Formula  Space group  System  Functional  Computed band gap [eV]  measured
ScTaS6 (scandium tantalum sulfide)  Pm, #6  nanosheet, 1 layer  r2SCAN  0.00  -
Mn2NiO3  P-3m1  -  PBE  0.00  -
NaBiHf2O6 (sodium bismuth hafnium oxide)  Amm2, #38  -  HSE06@PBE  4.80  -
As1 Hg3 I1 Se4  P63mc, #186  -  revPBE+D3  1.35  band gap = 2.13 eV (optical absorption)
orthorhombic plumbous fluoride  -  -  HSE06@PBE  5.48  PbF2 (cubic, Fm-3m): band gap = 5.0 eV
HfSnS4 (hafnium tin sulfide)  Imma, #74  (110) surface plane, 7.7 Å film  r2SCAN  1.20  -
ordered Al0.5Ga0.5Te0.5Se0.25S0.25  P3m1, #156  -  HSEsol  1.35  -
zinc-blende SiGe  F-43m  (110) surface, 7.8 Å film, hydrogen-capped  PBE  1.24  Si0.5Ge0.5 (alloy, amorphous): optical gap = 1.45 eV (film, hydrogenated a-Si,Ge:H, about 50 at.% Ge, glow discharge, Tauc plot)
tungsten(IV) sulfide  P63/mmc, #194  nanosheet, 1 layer  HSEsol  2.43  WS2 (monolayer, P63/mmc): optical gap = 1.96 eV (monolayer, 300 K, photoluminescence)
orthorhombic magnesium silicon nitride  Pna21, #33  -  GLLB-SC  6.93  band gap = 5.6 eV (X-ray emission and absorption)
Ta2GaC (tantalum gallium carbide)  -  (10-10) slab, about 8 Å thick (on the ordered crystal's own axes), with Li for the outermost Ga  PBE  0.00  -
Cs2SnCl3I3  Fmm2  -  HSE06  1.70  -
W2MoSi6 (tungsten molybdenum silicide)  C222, #21  (001) surface plane, 19.9 Å film  PBEsol  0.00  -
(11-20) Ca1 Ga1 Ge1 H1 surface  P3m1, #156  8.3 Å film  HSE06@PBE  1.07  -
Ge1 N2 O1 Ti1  Cc, #9  -  PBE  2.48  -
zinc monosulfide  -  (10-10) slab, about 13 Å thick, with O for the outermost S  r2SCAN  2.10  -
Sr2CaMgF8 (strontium calcium magnesium fluoride)  I4/mmm, #139  -  PBE+D3(BJ)  6.17  -
(110) H6 Li1 Na1 Si1 surface  F-43m, #216  10.0 Å film  HSE06@PBE  2.88  -
(11-20) ordered Cd0.5Zn0.5Te surface  P3m1, #156  6.6 Å film  PBE0@PBE  3.38  -
C3 O8 Si1  C2, #5  -  PBE  6.74  -
(010) ordered Mg0.5Zn0.5O surface  Pmc21, #26  5.6 Å film  HSE06@PBE  3.80  Mg0.5Zn0.5O (alloy): band gap = 4.5 eV (film)
VN  Fm-3m  -  r2SCAN  0.00  band gap = 0 eV (NaCl type, a metal, no gap)
3R-NbS2  R3m  sheet, 3 layers  MS2  0.00  bulk NbS2 (P63/mmc): band gap = 0 eV (a metal, no gap)
(10-10) wurtzite gallium monoarsenide surface  -  3.4 Å film  HSE06@PBE  2.45  bulk GaAs (phase not stated): band gap = 1.43 eV (E0 gap)
M'-type yttrium orthotantalate  -  -  HSE06@PBE  5.94  band gap = 5.1 eV (powder, absorption edge and luminescence excitation)
Fe2PtNi3 intermetallic  P4/mmm, #123  (110) surface plane, 5.4 Å film  WC  0.00  -
(11-20) Al3 As2 Sb1 surface  P3m1, #156  10.3 Å film  PBE  0.63  -
(11-20) ordered Cd0.5Zn0.5S surface  P3m1, #156  5.9 Å film  PBE  2.22  -
Zn3SO2  Cmc21  (110) surface, 10.4 Å film  PBE0@PBE  3.80  -
rock-salt gallium mononitride  Fm-3m, #225  -  PBEsol  0.52  GaN (P63mc): band gap = 3.39 eV (bulk)
(0001) rhombohedral diindium trioxide surface  -  9.8 Å film  PBEsol  1.32  bulk In2O3 (corundum (α), R-3c): optical gap = 3.7 eV
ordered Hf0.5Ti0.5Br0.5Cl3.5  P1, #1  -  PBE+D3(BJ)  2.16  -